Calculated properties

DFT (PBE) gives pyrite IrTe₂ (under uniaxial strain of -1.5% in the [111] direction) a density of electronic states g(E) within roughly 0.4 eV on either side of the Fermi level of 0.666 states/eV per atom, a strain energy of 2.074 meV atom⁻¹ and an applied uniaxial stress (σ > 0 for tension) of -1.896 GPa.

HSEsol gives GeBiSb₃Te₇ (P3m1) (remark: doubtful: the step to a band edge, which was taken from another method's bands, may not hold here) a computed VBM–CBM gap of 0.38 eV.

MACE-MPA-0 (machine-learned potential) predicts that CoNi₂B₃ (C2/m) (remark: without LO-TO splitting) has a highest-frequency Γ mode without LO–TO splitting of 726 cm⁻¹.

DFT-LDA gives MnCoP (Pnma) ((001) plane strained biaxially by -2.25%) a density of electronic states g(E) within roughly 0.4 eV on either side of the Fermi level of 0.490 states/eV per atom, a spin polarization near the Fermi level of -21.38 % and a largest single-site spin moment (m_max) of 2.849 μB.

DFT (PBE) gives Ni4GeSi3 (Pm) (+1% biaxial strain in the (001) plane) a density of electronic states g(E) within roughly 0.2 eV on either side of the Fermi level of 0.269 states/eV per atom, a strain energy of 2.202 meV atom⁻¹ and an average in-plane stress (tensile positive) of 2.729 GPa.

DFT (r2SCAN) gives Pt₂Si (I4/mmm) (under uniaxial strain of +3.6% in the [100] direction) an average volume per atom of 15.6 Å3/atom. As measured, unstrained Pt2Si (I4/mmm) has a volume of 15.49 Å³/atom (diffraction).

TPSS predicts that a sheet of As₄Se₄BrClI₂ (uniaxial strain εxx = +1.5%, x ∥ shortest lattice vector) (remark: doubtful: the k-points may have missed a band edge, or a crossing of bands) has an electron affinity χ of 4.06 eV.

PBE+D3(BJ) gives TaNbS₄ (P-3m1) (under uniaxial strain of +1.2% in the [1-100] direction) a density of electronic states g(E) within roughly 0.4 eV on either side of the Fermi level of 0.479 states/eV per atom, a strain energy of 1.193 meV atom⁻¹ and an applied uniaxial stress (σ > 0 for tension) of 1.889 GPa.

DFT (PBE) predicts that MnVO₄ (Pmn2₁) (applied [100]–[001] shear of +6.75%) has a density of electronic states g(E) within roughly 0.4 eV on either side of the Fermi level of 0.336 states/eV per atom, a spin polarization near the Fermi level of 67.15 %, a largest single-site spin moment (m_max) of 2.463 μB, a strain energy of 7.650 meV atom⁻¹ and a tangential stress of 3.722 GPa.

PBE+D3(BJ) predicts that wurtzite InSb ((0001) plane strained biaxially by +1.6%) has a lowest zone-center optical phonon frequency (negative if imaginary) of 26.92 cm⁻¹.

DFT (r2SCAN) predicts that Ba₂FeTaO₆ (P4/mmm) (under uniaxial strain of -3% in the [110] direction) (remark: not the ground state) has an average lateral strain of 0.959 %.

DFT (PBEsol) predicts that NiTaO4 (Cmmm) has a density of electronic states g(E) within roughly 0.2 eV on either side of the Fermi level of 0.395 states/eV per atom, a spin polarization near the Fermi level of 10.92 % and a largest single-site spin moment (m_max) of 0.880 μB.

DFT-LDA predicts that TiWO₅ (I4mm) has an average volume per atom of 17.0 Å3/atom.

WC predicts that WMoGeSi3 (Amm2) has a formation enthalpy of -0.37 eV per atom.

DFT (PBE) gives Zn₅S₂Se₂Te (I4mm) a density of electronic states g(E) within roughly 0.2 eV on either side of the Fermi level of 0.104 states/eV per atom.

PBE0@PBE predicts that Sn3GeO8 (Pmmm) has a computed lowest direct bandgap of 2.865 eV.